First-principles data

Formula	Symmetry	System	expt.	Method	Result
A-type La2O3	-	uniaxial [1-100] strain of +2%	unstrained La2O3 (P-3m1): density = 6500 kg/m³; unstrained La2O3 (hexagonal, P-3m1): a = 3.937, c = 6.13 Å	r2SCAN meta-GGA	a-axis lattice constant 3.979 Å; unit-cell edge length c 6.095 Å; density 6.582 g/cm³; mean NN distance 2.434 Å; shortest O–X distance (X in the first shell) 2.370 Å; maximum first-shell bond length around oxygen 2.811 Å
Sn2GeSi9	P3m1	+1.2% uniaxial strain along [0001]	-	r2SCAN meta-GGA	a-axis lattice constant 3.960 Å; unit-cell edge length c 20.05 Å; density 3.432 g/cm³; mean NN distance 2.420 Å; shortest Sn–X distance (X in the first shell) 2.516 Å; maximum first-shell bond length around tin 2.625 Å
C54 TiSi2	Fddd	+1.2% uniaxial strain along [100]	TiSi2 (Fddd): a = 4.8, b = 8.27, c = 8.55 Å (quoted from Rosenkranz and Frommeyer, on the paper's own axes); unstrained TiSi2 (orthorhombic, Fddd): density = 4.13 g/cm³ (X-ray density)	r2SCAN meta-GGA	a-axis lattice constant 4.834 Å; b 8.222 Å; unit-cell edge length c 8.506 Å; density 4.088 g/cm³; mean NN distance 2.532 Å; shortest Si–X distance (X in the first shell) 2.523 Å
ZrSi2C3	Imm2	uniaxial [010] strain of +3%	-	HSE06 hybrid DFT	a-axis lattice constant 3.211 Å; b 10.21 Å; unit-cell edge length c 4.448 Å; density 4.177 g/cm³; mean NN distance 1.934 Å; shortest C–X distance (X in the first shell) 1.877 Å
OsRuFe2P8	C2/m	uniaxial [001] strain of +1%	-	HSE06 hybrid DFT	a-axis lattice constant 10.02 Å; b 5.597 Å; unit-cell edge length c 7.682 Å; density 6.661 g/cm³; mean NN distance 2.255 Å; shortest Fe–X distance (X in the first shell) 2.253 Å
YTlSe2	R-3m	-	a = 4.2, c = 23.26 Å (α-NaFeO2 type); YTlSe2 (monoclinic): density = 6.34 g/cm³ (X-ray)	DFT (PBEsol)	a-axis lattice constant 4.105 Å; unit-cell edge length c 22.84 Å; density 6.746 g/cm³; mean NN distance 2.950 Å; average bond length from Y to its 6 closest atoms 2.851 Å
LiGaO2	I-42d	-	LiGaO2 (orthorhombic, class 2mm, Pna21): density = 4.19 g/cm³	HSE06 hybrid DFT	a-axis lattice constant 4.461 Å; unit-cell edge length c 8.675 Å; density 4.181 g/cm³; mean NN distance 1.884 Å
ilmenite-type ZnTiO3	-	-1.2% biaxial strain parallel to (0001)	unstrained ZnTiO3 (R-3): density = 5.16 g/cm³; unstrained ZnTiO3 (ecandrewsite (ilmenite type), R-3): a = 5.077, c = 13.92 Å (powder)	r2SCAN meta-GGA	a-axis lattice constant 5.010 Å; unit-cell edge length c 14.02 Å; density 5.272 g/cm³; mean NN distance 1.891 Å; shortest Zn–X distance (X in the first shell) 2.009 Å; maximum first-shell bond length around zinc 2.210 Å